{"formula": "Fe3Ir4", "sg": "I4/mmm", "case": "neutral iron-site vacancy, μ_Fe at the Fe-rich limit", "xc": "r2SCAN", "energy of formation [eV]": 1.75}
{"formula": "Rh4Ga13", "sg": "C2/m", "case": "(20-1) surface", "xc": "r2SCAN", "remark": "perhaps lowered by a distortion", "E_surf [J m⁻²]": 0.70}
{"formula": "double perovskite La2ZnTiO6", "xc": "NEVPT2", "Ni²⁺ ³A_2 → ³T_2 transition energy [eV]": 1.128, "E(³T_1(F)) of Ni²⁺ [eV]": 2.01, "Ni²⁺ ³A_2 → ³T_1(P) transition energy [eV]": 3.71}
{"formula": "Ag2HgSiO4", "sg": "Fmm2", "xc": "r2SCAN", "volume [Å3/atom]": 14.4}
{"formula": "BaZnP2O7", "sg": "P-1", "xc": "r2SCAN", "volume [Å3/atom]": 13.1, "expt.": "volume 13.01 Å³/atom (diffraction)"}
{"formula": "Mg2HgSe3", "sg": "Cmc21", "xc": "r2SCAN+rVV10", "volume [Å3/atom]": 26.9}
{"formula": "MnAsSe4", "sg": "C2/m", "xc": "r2SCAN+rVV10", "ΔE_f [eV/atom]": -0.35}
{"formula": "ZrPdSb", "sg": "Pnma", "xc": "r2SCAN", "ΔE_f [eV/atom]": -0.80}
{"formula": "rhombohedral LaAlO3", "sg": "R-3c", "case": "sodium interstitial defect", "xc": "the study of a defect (r2SCAN, against HSE06's band edges, with one trapped carrier's self-interaction removed)", "defect formation energy (DFE) with E_F at the center of the band gap, under defect-favoring growth conditions [eV]": 4.38, "formation energy of the interstitial with the Fermi level at midgap, referenced to the pure element [eV]": 4.38}
{"formula": "Pd8Bi2Sb", "sg": "C2/m", "xc": "r2SCAN", "computed bandgap [eV]": 0.00}
{"formula": "MgCd2Se3", "sg": "Cc", "xc": "HSE06", "computed direct band gap [eV]": 2.20, "computed band gap with SOC [eV]": 2.07}
{"formula": "Sc7TiB16", "sg": "P6/mmm", "xc": "r2SCAN", "theoretical density [g/cm³]": 3.76, "energy relative to competing phases [meV atom⁻¹]": 9, "cohesive energy (E_coh) [eV/atom]": 6.40, "DOS at E_F [per eV per atom]": 0.27}